When Cs2AgAsSe4 [Fddd] is calculated with HSE06, the calculated band gap E_g is 1.75 eV.
We ran HSE06 on Cu3S2Tl [R-3m, No. 166] and found that its calculated band gap E_g is 1.34 eV.
When FeSbO4 [I41md] is calculated with r2SCANh, the calculated band gap E_g is 2.47 eV.
When La3SiSn2 [C2/c, No. 15] is calculated with r2SCAN, the calculated band gap E_g is 0.00 eV.
We ran HSE06 on AsSSe [P3121, No. 152] and found that its calculated band gap E_g is 2.41 eV.
As measured, InP (P63mc) has a band gap of 1.42 eV (nanostructure, 300 K, photoluminescence). We ran r2SCAN on wurtzite InP [P63mc] and found that its calculated band gap E_g is 1.10 eV.
When Cu4N2P4U3 [I4/mmm, No. 139] is calculated with r2SCAN, the calculated band gap E_g is 0.00 eV.
We ran PBE on D019 Fe3Sn [P63/mmc] and found that its calculated band gap E_g is 0.00 eV.